## hexagonal AuRbTe2 (P63/mmc, no. 194)
DFT (r2SCAN) results
DOS within ~0.2 eV of E_F: 1.040 states/eV per atom

## rock-salt GeC (Fm-3m)
DFT-PBEsol results
remark: doubtful
DOS within ~0.2 eV of E_F: 0.416 states/eV per atom

## trigonal NbP2Ta (P3m1, no. 156)
SCAN results
remark: doubtful
DOS within ~0.2 eV of E_F: 0.406 states/eV per atom

## monoclinic AlBNSb (Cm, no. 8)
vdW-DF-cx results
DOS within ~0.2 eV of E_F: 0.296 states/eV per atom

## cubic ruthenium metal (Fm-3m, no. 225)
DFT-PBEsol results
DOS within ~0.2 eV of E_F: 1.045 states/eV per atom
average Fermi velocity: 6.955 10⁵ m/s
G_Hill: 208.4 GPa
polycrystalline Young's modulus (Hill): 520.3 GPa
elastic stiffness constant C11: 527.6 GPa
elastic stiffness constant C44: 275.9 GPa
observed: Ru (P63/mmc): Young's modulus 422 GPa (annealed); Ru (hcp, P63/mmc): shear modulus 173 GPa (298 K, annealed)

## cubic platinum monogermanide (F-43m, no. 216)
DFT (LDA) results
DOS within ~0.2 eV of E_F: 0.418 states/eV per atom
average Fermi velocity: 9.596 10⁵ m/s
relative energy vs. the Pnma polymorph: 394.3 meV/atom

## trigonal CPtSiSn (P3m1, no. 156), +0.75% biaxial strain in the (0001) plane
DFT (LDA) results
DOS within ~0.2 eV of E_F: 0.315 states/eV per atom

## hexagonal Al2Ta (P6222, no. 180)
DFT (r2SCAN) results
DOS within ~0.2 eV of E_F: 0.597 states/eV per atom

## monoclinic PtSe4V (P2/m, no. 10), on the lattice of VPtS4
PBE+D3(BJ) results
DOS within ~0.2 eV of E_F: 0.514 states/eV per atom
spin polarization near E_F: 53.83 %
max. atomic spin moment m_s: 1.251 μB

## copper(II) oxide, atomically thin sheet, +2.4% uniaxial strain in its plane, at right angles to a shortest lattice vector
DFT-PBEsol results
DOS within ~0.2 eV of E_F: 0.445 states/eV per atom
uniaxial stress (tension positive): 1.813 N/m

## CeAg2Ga2 (I4/mmm)
DFT (LDA) results
remark: doubtful
DOS within ~0.2 eV of E_F: 1.608 states/eV per atom
spin polarization near E_F: 53.26 %

## orthorhombic C5HfTa2V2 (Immm, no. 71), +1.6% biaxial strain in the (010) plane
DFT (r2SCAN) results
remark: doubtful: the k-mesh, or the interpolation on it, may be too coarse
DOS within ~0.2 eV of E_F: 0.371 states/eV per atom

## hexagonal vanadium disulfide (P63mc, no. 186)
rev-vdW-DF2 results
DOS within ~0.2 eV of E_F: 0.727 states/eV per atom

## tetragonal bismuth (I41/amd, no. 141)
DFT (LDA) results
DOS within ~0.2 eV of E_F: 0.527 states/eV per atom
average Fermi velocity: 14.74 10⁵ m/s

## tetragonal AlCo2Ga (P4/mmm, no. 123), +2% uniaxial strain along [110]
DFT (LDA) results
DOS within ~0.2 eV of E_F: 0.535 states/eV per atom
average Fermi velocity: 2.546 10⁵ m/s

## tetragonal C3Hf2Ta (I4/mmm, no. 139)
DFT (r2SCAN) results
DOS within ~0.2 eV of E_F: 0.197 states/eV per atom

## cubic CoF6Sn (Fm-3m, no. 225)
DFT-PBEsol results
remark: doubtful: the run may have ended in a false, metastable or unconverged electronic or spin state
DOS within ~0.2 eV of E_F: 1.028 states/eV per atom

## trigonal MoSe6SnTa (P3m1, no. 156)
rev-vdW-DF2 results
DOS within ~0.2 eV of E_F: 0.397 states/eV per atom

## tetragonal BaCuO4Zr (I4mm, no. 107)
DFT-PBE results
remark: doubtful
DOS within ~0.2 eV of E_F: 0.114 states/eV per atom

## rhombohedral C5Hf2Si3 (R3m, no. 160)
DFT (r2SCAN) results
DOS within ~0.2 eV of E_F: 0.242 states/eV per atom

## trigonal S3SeSnV (P3m1, no. 156)
PBE+D3(BJ) results
DOS within ~0.2 eV of E_F: 0.261 states/eV per atom
spin polarization near E_F: 87.79 %
max. atomic spin moment m_s: 1.118 μB

## rutile-type ruthenium(IV) oxide, at 3 GPa
DFT-PBEsol results
DOS within ~0.2 eV of E_F: 0.553 states/eV per atom

## rhombohedral Ge2PbSi (R3m, no. 160), on the lattice of SnSiGe2
LAK results
DOS within ~0.2 eV of E_F: 0.070 states/eV per atom

## tetragonal BiKNb2O6 (P4/mmm, no. 123), at 2.5 GPa
RPBE results
DOS within ~0.2 eV of E_F: 0.421 states/eV per atom

## CuSnO2, sheet, -1% uniaxial strain along a shortest lattice vector
DFT-PBEsol results
remark: doubtful
DOS within ~0.2 eV of E_F: 0.221 states/eV per atom
uniaxial stress (tension positive): -0.653 N/m

## trigonal C4NbTa3 (P3m1, no. 156), on the lattice of Ta3NbN4
DFT-PBE results
DOS within ~0.2 eV of E_F: 0.706 states/eV per atom

## orthorhombic NbSi4Ti (F222, no. 22), +1.5% uniaxial strain along [001]
DFT-PBE results
DOS within ~0.2 eV of E_F: 0.269 states/eV per atom

## tetragonal CsMn2P2 (I4/mmm, no. 139)
DFT-PBEsol results
DOS within ~0.2 eV of E_F: 0.668 states/eV per atom
spin polarization near E_F: -68.76 %
max. atomic spin moment m_s: 1.813 μB
observed: ordered moment 2.94 μB (for Mn, at 3.5 K, by neutron diffraction, on a powder)

## orthorhombic BaBiPd2Sb (Pmm2, no. 25), +2.4% biaxial strain in the (001) plane
WC results
DOS within ~0.2 eV of E_F: 0.561 states/eV per atom

## tetragonal AlAuNi (I-4m2, no. 119)
DFT (r2SCAN) results
DOS within ~0.2 eV of E_F: 0.546 states/eV per atom
average Fermi velocity: 6.628 10⁵ m/s

## orthorhombic PbSeTeZn (Fmmm, no. 69), at 6 GPa
DFT-PBEsol results
DOS within ~0.2 eV of E_F: 0.446 states/eV per atom

## tetragonal Ag2As2Sr (P4/nmm, no. 129)
DFT-PBE results
DOS within ~0.2 eV of E_F: 0.298 states/eV per atom